{"formula": "Li3VO4", "sg": "Pmn21", "xc": "r2SCAN meta-GGA", "mean atomic volume [Å3/atom]": 10.5, "observed": "volume 10.65 Å³/atom (diffraction)"}